FeRuV₂ in P4/mmm, #123 by DFT (PBE) => calculated E_gap 0.00 eV
Hf₂GeSiSe₂ in P4̄m2, #115 by DFT (PBE) => mean atomic volume 18.7 Å3/atom
Ga₃PAs₂ in I4̄m2, #119, lattice fixed to that of Al₃PAs₂ by r2SCAN0 => calculated min. direct gap 2.345 eV
Mn₇NaO₇F in P3m1, #156, -0.8% [0001] uniaxial strain by DFT (PBE) (remark: not the ground state) => avg. transverse strain εT 0.286 %
rutile-type VF₂, +1% biaxial (001) strain at constant perpendicular cell length by DFT (PBE) (remark: without LO-TO splitting) => maximum zone-center phonon frequency (no LO-TO splitting) 438 cm-1
Fe₄MgCaO₈ in R3m, #160 by rigid-ion Morse (force field) => mean atomic volume 11.0 Å3/atom
Ta₃Cu₅ in P6̄m2, #187 by DFT (PBEsol) => calculated E_gap 0.00 eV
NbPt₃S₄Se₄ in P3m1, #156 by DFT (PBEsol) => calculated E_gap 0.00 eV
Li3Ni3AgO8 in R-3m, +3% biaxial strain in the (0001) plane by SevenNet-l3i5 (machine-learned potential) => mean atomic volume 10.3 Å3/atom
AlInN₂ in Cm, #8, +1.6% biaxial (001) strain at constant perpendicular cell length by MACE-MPA-0 (machine-learned potential) => energy relative to the unstrained structure 6.468 meV/atom, average in-plane stress (σxx + σyy)/2 (tensile > 0) 4.771 GPa
InSc2AlN4 in P-4m2 by DFT-LDA => mean atomic volume 13.2 Å3/atom
NbYO₄ in P2₁, #4, -3% biaxial (001) strain at constant perpendicular cell length by GW (G0W0 from PBE) => calculated min. direct gap 4.082 eV; vs experiment: unstrained NbYO4 (monoclinic fergusonite, C2/c): band gap 4.55 eV (powder, UV-vis diffuse reflectance)
CdSnMg2O4 in Imm2 by DFT (PBEsol) => electron band mass 0.77 m_0
BaCaF4 in R-3m by revPBE+D3(BJ) => arithmetic mean of the Voigt and Reuss shear moduli 23.17 GPa, VRH Young's modulus 61.48 GPa, elastic stiffness constant C11 81.00 GPa, elastic stiffness constant C12 49.82 GPa, elastic stiffness constant C13 42.83 GPa
AlTlNi₂ in P4/mmm, #123 by DFT (PBE) => mean atomic volume 14.6 Å3/atom
ScGaAl2N4 in Cm, -3% uniaxial strain along [010] by PET-MAD-S 1.6 (machine-learned potential) => mean atomic volume 11.5 Å3/atom
SnS in Pnma, #62, +1% [001] uniaxial strain by HSE06@PBE (remark: doubtful: the k-points may have missed a band edge, or a crossing of bands) => calculated E_gap 1.01 eV; vs experiment: unstrained SnS (Pnma): band gap 1.01 eV (powder, diffuse reflectance spectroscopy)
SnPbSrBaO₆ in I4̄, #82 by SevenNet-l3i5 (machine-learned potential) => ΔEf -1.93 eV/atom
ZrHfPb₂O₆ in R3m, #160, +1% [112̄0] uniaxial strain by HSE06@PBE => calculated min. direct gap 4.025 eV
TiPbSr₂O₆ in P4mm, #99 by WC => calculated E_gap 0.77 eV
AlTaO4 in I41md by PET-OMat-S (machine-learned potential) => mean atomic volume 10.6 Å3/atom; vs experiment: AlTaO4 (C2/m): volume 11.73 Å³/atom (diffraction)
FeLiN in P6₃mc, #186, +1.5% [0001] uniaxial strain by MACE-MPA-0 (machine-learned potential) (remark: doubtful: it relaxed to a cell whose proportions differ from the given one's by over 8%) => mean atomic volume 10.5 Å3/atom
LiAg3I4 in C2/m by GFN1-xTB (tight binding) => calculated E_gap 1.91 eV
Zn₂HgCdS₄ in P3m1, #156, -1% (0001) biaxial strain by r2SCAN meta-GGA => cell length a 3.927 Å, c lattice constant 13.33 Å, crystal density 5.335 g/cm3, average nearest-neighbour interatomic distance 2.401 Å, shortest Zn–X distance (X in the first shell) 2.318 Å, maximum distance from Zn to its first-shell neighbors 2.382 Å